- MgLaAu2Zn2 (#164): PBEsol computed E_gap 0.00 eV
- wurtz-stannite Ag2CdGeS4, C at the Ge position, 1 in every 4 substituted: HSE06 computed largest spacing between adjacent energy levels near the Fermi level 1.768 eV, computed HOMO-LUMO energy gap ΔEHL 1.768 eV; vs experiment: undoped Ag2CdGeS4 (Pna21): band gap 2.32 eV (UV/vis/NIR diffuse reflectance)
- Rb2SrSnTe4 (#121): SCAN+rVV10 electron band mass 0.43 m0
- MgCr4S8 (#166), Ti at the Cr position (site 2 of 2), 1 in every 8 substituted: r2SCAN+rVV10 average DOS within approximately ±0.4 eV of the Fermi level 0.355 states/eV per atom, spin polarisation near the Fermi level 81.13 %, net spin magnetization integrated over the cell 18.03 μ_B, largest atomic spin magnetic moment 2.790 μ_B
- TaWIr6 (#123), neutral Ta-on-Ir antisite defect (site 1 of 2), 32-atom cell, chemical potentials of the pure elements: r2SCAN+SOC (remark: doubtful: it includes the strain energy of another functional's geometry) formation energy 0.19 eV
- Si6CGe5 (#21), Al at the Si position (next to 1 C), 1 in every 12 substituted: r2SCAN cell length a 5.329 angstrom, lattice constant b 16.09 angstrom, length of lattice vector c 5.364 angstrom, mean dopant–nearest-neighbour distance 2.049 angstrom, atomic volume change ΔΩ/Ω0 0.796 %
- tungsten diarsenide (WAs2) (#12), Ga at the W position, 1 in every 12 substituted: r2SCAN+SOC (remark: doubtful: it includes the strain energy of another functional's geometry) substitution energy 1.38 eV
- Nb4TaIr11 (#38), near pair: mBEEF (remark: doubtful: it includes the strain energy of another functional's geometry) pair interaction energy (negative = attractive) 0.345 eV
- Ba6PdAg5 (#65), (010) surface, 16.7 Å thick layer: r2SCAN+D3(BJ)-ATM γ_surf 0.56 J m⁻²
- Ag2CdGeSTe3 (Cm): MACE-MPA-0 (machine-learned potential) V/N 30.7 Å3/atom
- BaRh4Sn6 (#121): optB88-vdW average DOS within approximately ±0.4 eV of the Fermi level 0.335 states/eV per atom
- ZnIn2Se3S (#8): PBEsol bulk elastic modulus 40 GPa
- PtSnS (#29): HSE12 computed E_gap 1.25 eV
- hafnium disilicide (HfSi2), (0001)-cut slab, thickness ≈ 11 Å, V substituted for the outermost Hf: PBEsol E_vac − EF 4.10 eV
- AgMnSe2 (#164), (11-20) surface, 3.8 Å thick layer: PBEsol γ_surf 0.27 J m⁻²
- Li2Y2IBr7 (Cm): HSE06+D3 V/N 31.7 Å3/atom
- TaTi5O12 (#12): r2SCAN+D3(BJ) average DOS within approximately ±0.4 eV of the Fermi level 0.470 states/eV per atom
- aluminium trifluoride (AlF3) (#221), Ge at the Al position, 1 in every 16 substituted: r2SCAN substitution energy 7.99 eV
- ordered Hf0.75Ti0.25SSe (#164), N at the S position (site 2 of 2), 1 in every 12 substituted: PET-MAD-S 1.6+D3(BJ) (machine-learned potential) substitution energy 1.52 eV
- Ag2CrGaF8 (Cmmm), (010) surface, 11.4 Å film: HISS electron affinity 3.68 eV
- Pd2Au2Bi, (100)-cut slab, thickness ≈ 14 Å, indices referred to the ordered cell, Cu substituted for the outermost Au: optPBE-vdW E_vac − EF 4.71 eV
- MgCd2S3 (#36), (100) surface, 18.4 Å thick layer: WC (remark: doubtful: it includes the strain energy of another functional's geometry) γ_surf 0.48 J m⁻²
- SrCa2LaNi (#123), neutral missing Ca atom, 30-atom cell, chemical potentials of the pure elements: PET-OMat-S (machine-learned potential) formation energy 0.90 eV
- Zr6Ti10PN15 (#21): PBEsol average DOS within approximately ±0.4 eV of the Fermi level 0.413 states/eV per atom